PBEsol gives GeSi$_{3}$O$_{8}$ (P2/m) a theoretical minimum direct band gap of 3.849 eV.

PBE+D4 predicts that KLaBi intermetallic (I4/mmm) (+6.75% [001]/[100] shear strain) has a density of states N(E) averaged over approximately E$_{F}$ ± 0.2 eV of 0.669 states/eV per atom.

revPBE gives Ba3ZrHf2O9 (P4/mmm) (+3% uniaxial strain along [001]) (remark: doubtful) a direction-averaged hole mass m$_{h}$ (harmonic mean) of 1.221 m₀.

PBE predicts that cubic BaTiO$_{3}$ (Pm-3m) (-1% biaxial strain parallel to (111)) has a volume of 13 Å^3/atom. In experiments on unstrained BaTiO3 (Pm-3m), the volume is 12.86 Å³/atom (diffraction).

LDA predicts that NiP$_{2}$GeSe$_{6}$ (C2) has a theoretical band-gap energy of 0.0 eV.

SevenNet-0 (machine-learned potential) predicts that indium aluminum gallium selenide (In$_{2}$AlGaSe$_{6}$) (P-6m2) has a shear modulus (VRH average) of 6.04 GPa, a modulus of elasticity (Hill average) of 17.48 GPa, an elastic stiffness c11 of 63.15 GPa, an elastic stiffness c12 of 62.54 GPa, an elastic stiffness c13 of 39.87 GPa and an elastic stiffness c33 of 77.44 GPa.

LDA predicts that rock salt CsCl has a theoretical band-gap energy of 4.6 eV. Experiment gives CsCl (Pm-3m) a band gap of 8.1 eV.

LDA gives pyrite-type NiSe$_{2}$ (in the unit cell of CuSe$_{2}$) an average nearest-neighbour interatomic distance of 2.488 Å and a mean distance between the nickel site and the 6 closest atoms of 2.488 Å.

Stillinger-Weber (force field) gives zinc blende HgSe (F-43m) (at 2 GPa) a volume of 27 Å^3/atom. In the lab, HgSe (F-43m) at ambient pressure shows a volume of 27.98 Å³/atom (diffraction).

PBE predicts that barium cadmium phosphide (BaCd$_{2}$P$_{2}$) (P-3m1) ((0001) in-plane biaxial strain of +1.6%, no out-of-plane cell relaxation) (remark: doubtful) has an electron effective mass m* of 0.14 m₀.

PBEsol gives hcp Mn (P63/mmc) a volume of 10 Å^3/atom. When Mn (I-43m) is measured, the volume is 12.20 Å³/atom (diffraction).

PET-OMat-S (machine-learned potential) gives molybdenum titanium nitride (Mo$_{2}$Ti$_{3}$N$_{5}$) (Immm) a formation energy per atom of -1.2 eV per atom.

RPBE gives PtCo$_{7}$Ge$_{7}$Si (Cm) ((010) in-plane biaxial strain of -3%, no out-of-plane cell relaxation) a theoretical band-gap energy of 0.0 eV.

PBE gives SrAg2Si2 (I4/mmm) (at 4 GPa) a volume of 20 Å^3/atom. Experiment gives SrAg2Si2 (I4/mmm) at ambient pressure a volume of 20.11 Å³/atom (diffraction).

PBE+D3(BJ) gives Hf$_{4}$S$_{7}$Se (P3m1) (-1.5% biaxial strain parallel to (0001)) (remark: without LO-TO splitting) an ω$_{max}$(Γ) of 334 cm^-1.

GW (G0W0 from PBEsol) gives ZrSiO4 (Cmmm) a theoretical minimum direct band gap of 3.220 eV.

LDA gives lead hafnium tin oxide (Pb$_{2}$HfSnO$_{6}$) (C2/m) an incompressibility of 179 GPa.

PBE+U predicts that BaNi$_{2}$Si$_{2}$O$_{7}$ (Cmcm) has a net spin moment of 0.0 μ_B/atom.

PBEsol predicts that FeCoNi$_{2}$ intermetallic (Pmm2) (+2.4% biaxial strain parallel to (100)) has a length of lattice vector a of 3.374 Å, a b of 3.592 Å, a unit cell dimension c of 10.65 Å, a mass density of 8.957 g cm⁻³, an average nearest-neighbour interatomic distance of 2.442 Å and a shortest center-to-vertex distance in the Ni coordination polyhedron of 2.444 Å.

r2SCAN predicts that lithium manganese fluoride (Li$_{2}$MnF$_{6}$) (P-31m) (remark: doubtful: it includes the strain energy of another functional's geometry) has a formation energy per atom of -2.9 eV per atom.

HSE06@PBE gives monoclinic Li$_{2}$ZrO$_{3}$ a theoretical minimum direct band gap of 5.844 eV. Experiment gives Li2ZrO3 (C2/c) a smallest direct gap of 5.5 eV (powder, UV-vis diffuse reflectance).

PBEsol predicts that Co$_{2}$CuNi intermetallic (Cmmm) has a theoretical band-gap energy of 0.0 eV.

optB88-vdW gives a sheet of SnHfS4 (remark: doubtful: the gap is so narrow that the bands may be inverted) a direction-averaged hole mass m$_{h}$ (harmonic mean) of 0.310 m₀.

PBE gives B1 AlSb a mass density of 5.158 g cm⁻³, an average nearest-neighbour interatomic distance of 2.882 Å, a length of lattice vector a of 5.764 Å and a shortest interatomic distance involving Al of 2.882 Å. Experiment gives AlSb (sphalerite, F-43m) a density of 4.218 g/cm³.

WC predicts that Sr$_{2}$MgB$_{2}$O$_{6}$ (C2/m) ((010) in-plane biaxial strain of +1.5%, no out-of-plane cell relaxation) has an electron effective mass m* of 0.45 m₀.

r²SCAN+D3(BJ)-ATM predicts that Ca$_{4}$GeN$_{4}$ (P2$_{1}$/c) (+3% biaxial strain parallel to (010)) has an electron effective mass m* of 0.35 m₀.

PBE gives indium gallium nitride (InGaN$_{2}$) (R3m) a lowest zone-center optical phonon frequency (negative if imaginary) of 102.8 cm^-1.

PBE predicts that titanium oxide (Ti$_{4}$O$_{5}$) (I4/m) has a length of lattice vector a of 6.641 Å, a unit cell dimension c of 4.177 Å, a mass density of 4.895 g cm⁻³ and an average nearest-neighbour interatomic distance of 2.048 Å. Experimentally, it has a = 6.594 Å (ordered tetragonal superstructure, long annealed at 700 and 400 C).

PBE gives K2TiAs2 (Ibam) a mass density of 2.851 g cm⁻³, an average nearest-neighbour interatomic distance of 2.847 Å, a length of lattice vector a of 7.277 Å, a b of 13.49 Å, a unit cell dimension c of 6.548 Å and a mean distance between the titanium site and the 4 closest atoms of 2.487 Å.

PBEsol predicts that scandium copper indium oxide (ScCu$_{2}$InO$_{4}$) (C2/m) (+1% uniaxial deformation along [001]) (remark: doubtful) has a shortest center-to-vertex distance in the Cu coordination polyhedron of 1.816 Å.

GW (G0W0 from PBE) predicts that SnSiC$_{2}$ (P-4m2) (+1.6% uniaxial deformation along [100]) has a theoretical band-gap energy of 1.7 eV.

PBEsol predicts that titanium molybdenum aluminum carbide (TiMoAlC) (P-6m2) (at 8 GPa) has a theoretical band-gap energy of 0.0 eV.